{"formula": "YP5", "sg": "P21/m", "case": "(10-1) surface, ending in P over YP2, from the bulk band edges", "xc": "DFT (r2SCAN)", "electron affinity [eV]": 4.67}
{"formula": "CuCrSnS₄ (copper chromium tin sulfide)", "sg": "Imma", "case": "(001)-oriented surface, outermost layer 2 S, subsurface 2 Sn, from the bulk band edges", "xc": "hybrid DFT (HSE06)", "electron affinity [eV]": 4.72}
{"formula": "Tl₃PO₄ (trithallium phosphate)", "sg": "P6₃", "case": "(13-40)-oriented surface, outermost layer half a layer of Tl₂O₂, subsurface 2 Tl, PO, 2 O, half a layer of Tl₂O₂ and 2 Tl, from the bulk band edges", "xc": "DFT (r2SCAN)", "electron affinity [eV]": 2.26}
{"formula": "ZnTa₂N₄ (zinc tantalum nitride)", "sg": "Fd-3m", "case": "(100)-oriented surface, outermost layer half a layer of Zn, subsurface 2 N, from the bulk band edges", "xc": "hybrid DFT (HSE06)", "electron affinity [eV]": 4.65}
{"formula": "C₆H₁₂CaMnO₁₂ (10-1) surface", "sg": "C2/c", "case": "outermost layer H (out of 3 H), subsurface 2 H (out of 3 H) and C, from the bulk band edges", "xc": "r²SCAN+U+rVV10", "electron affinity [eV]": 2.07}
{"formula": "Al2SiTe", "sg": "I-42d", "case": "(101) surface, ending in half a plane of Al over Te, from the bulk band edges", "xc": "hybrid DFT (HSE06)", "electron affinity [eV]": 3.53}
{"formula": "Pr₃WO₆(BO₃)", "sg": "P6₃", "case": "(10-10)-oriented surface, outermost layer 2 O, subsurface O, from the bulk band edges", "xc": "hybrid DFT (HSE06)", "remark": "4f levels left out", "electron affinity [eV]": 3.42}
{"formula": "Sn(SCN)F (010) surface", "sg": "Pnma", "case": "outermost layer half a layer of Sn(SCN)F, subsurface Sn(SCN)F, from the bulk band edges", "xc": "hybrid DFT (HSE06)", "electron affinity [eV]": 2.43}
{"formula": "K₃P (tripotassium phosphide)", "sg": "P6₃/mmc", "case": "(10-10)-oriented surface, outermost layer half a layer of K, subsurface K₂P, from the bulk band edges", "xc": "r²SCAN+rVV10", "electron affinity [eV]": 1.50}
{"formula": "Ag₂CuAsS₄ (101) surface", "sg": "I-4", "case": "outermost layer half a layer of Ag, subsurface S and Cu, from the bulk band edges", "xc": "DFT (r2SCAN)", "electron affinity [eV]": 4.73}
{"formula": "BaTe₂O₆ (110) surface", "sg": "Cmcm", "case": "outermost layer O (out of BaO), subsurface Te, 2 O, Ba (out of BaO) and 2 O, from the bulk band edges", "xc": "DFT (r2SCAN)", "electron affinity [eV]": 3.47}
{"formula": "Na₂CaP₂S₆·8H₂O (11-1) surface", "sg": "C2/c", "case": "outermost layer S, subsurface NaPS, from the bulk band edges", "xc": "hybrid DFT (HSE06)", "electron affinity [eV]": 2.08}
{"formula": "AgAlSeS (101) surface", "sg": "I2₁2₁2₁", "case": "outermost layer Ag, subsurface S, from the bulk band edges", "xc": "hybrid DFT (HSE06)", "electron affinity [eV]": 3.71}
{"formula": "MgCd4S5", "sg": "R3m", "case": "(11-20) surface, ending in MgCd4S5 over MgCd4S5, from the bulk band edges", "xc": "hybrid DFT (HSE06)", "electron affinity [eV]": 4.17}
{"formula": "MnTiO₄ (manganese titanium oxide)", "sg": "P2₁/c", "case": "(11-1)-oriented surface, outermost layer O, subsurface MnTiO₂, from the bulk band edges", "xc": "r²SCAN+U", "electron affinity [eV]": 6.28}
{"formula": "Ag2BeSiS4", "sg": "I-4", "case": "(110) surface, ending in half a plane of AgBe over S, from the bulk band edges", "xc": "DFT (r2SCAN)", "electron affinity [eV]": 3.29}
{"formula": "ZnCN₂ (zinc carbodiimide)", "sg": "I-42d", "case": "(310)-oriented surface, outermost layer Zn, subsurface N, half a layer of C₂N₄, C, Zn, N and Zn, from the bulk band edges", "xc": "DFT (r2SCAN)", "electron affinity [eV]": 2.24}
{"formula": "monoclinic caesium tin chloride (010) surface", "case": "outermost layer SnCl, subsurface Cl, Cl and 2 Cs, from the bulk band edges", "measured": "CsSnCl3 (Pm-3m): electron affinity 3.47 eV (film, IPES aligned with DFT DOS)", "xc": "hybrid DFT (HSE06)", "electron affinity [eV]": 2.87}
{"formula": "olivine manganese(II) orthogermanate (100) surface", "case": "outermost layer Mn, subsurface 2 O, from the bulk band edges", "xc": "hybrid DFT (HSE06)", "electron affinity [eV]": 2.41}
{"formula": "Ge", "sg": "P43212", "case": "(001) surface, ending in half a plane of Ge over Ge, Ge, Ge and Ge, from the bulk band edges", "measured": "Ge (cubic, Fd-3m): electron affinity 4 eV", "xc": "DFT (r2SCAN)", "electron affinity [eV]": 4.26}
{"formula": "X2-Lu2SiO5", "sg": "C2/c", "case": "(001) surface, ending in Lu over O and O, from the bulk band edges", "xc": "DFT (r2SCAN)", "electron affinity [eV]": 0.94}
{"formula": "Rb₂HgSnTe₄ (rubidium mercury tin telluride)", "sg": "I-42m", "case": "(100)-oriented surface, outermost layer 2 Te, subsurface Rb₂HgSn, from the bulk band edges", "xc": "hybrid DFT (HSE06)", "electron affinity [eV]": 4.41}
{"formula": "Au₃SnP₇ (gold tin phosphide)", "sg": "P2₁/m", "case": "(001)-oriented surface, outermost layer 3 Au, subsurface 3 P, from the bulk band edges", "xc": "hybrid DFT (HSE06)", "electron affinity [eV]": 4.25}
{"formula": "CaScO(AsO4)", "sg": "C2/c", "case": "(110) surface, ending in O over CaOAs, from the bulk band edges", "xc": "DFT (r2SCAN)", "electron affinity [eV]": 3.55}
{"formula": "NASICON-type calcium titanium phosphate (10-14) surface", "case": "outermost layer O, subsurface Ti₂O₃, O and PO, from the bulk band edges", "xc": "hybrid DFT (HSE06)", "electron affinity [eV]": 4.06}
{"formula": "CuNb13O33", "sg": "C2/m", "case": "(100) surface, ending in half a plane of O over Nb, O, half a plane of O, NbO, O, half a plane of O and NbO2, from the bulk band edges", "xc": "DFT (r2SCAN)", "electron affinity [eV]": 3.94}
{"formula": "zinc-blende indium monoarsenide (100) surface", "sg": "F-43m", "case": "outermost layer half a layer of In, subsurface As, from the bulk band edges", "measured": "InAs (F-43m): electron affinity 4.9 eV (300 K)", "xc": "hybrid DFT (HSE06)", "electron affinity [eV]": 4.44}
{"formula": "K₄OBr₂ (110) surface", "sg": "I4/mmm", "case": "outermost layer half a layer of K, subsurface K₂OBr₂, from the bulk band edges", "xc": "hybrid DFT (HSE06)", "electron affinity [eV]": 0.25}
{"formula": "Mg₂CdSeS₂ (100) surface", "sg": "Cmc2₁", "case": "outermost layer CdSe, subsurface MgS, from the bulk band edges", "xc": "hybrid DFT (HSE06)", "electron affinity [eV]": 3.71}
{"formula": "Ba₂ZnTeO₆ (100) surface", "sg": "Fm-3m", "case": "outermost layer half a layer of Ba, subsurface O, from the bulk band edges", "xc": "hybrid DFT (HSE06)", "electron affinity [eV]": 2.42}
{"formula": "GaAl2As3", "sg": "Cc", "case": "(33-1) surface, ending in GaAl2As3 over GaAl2As3, from the bulk band edges", "xc": "hybrid DFT (HSE06)", "electron affinity [eV]": 3.57}
{"formula": "RbCaBr3", "sg": "Pnma", "case": "(100) surface, ending in 2 Br over Rb, from the bulk band edges", "xc": "hybrid DFT (HSE06)", "electron affinity [eV]": 2.17}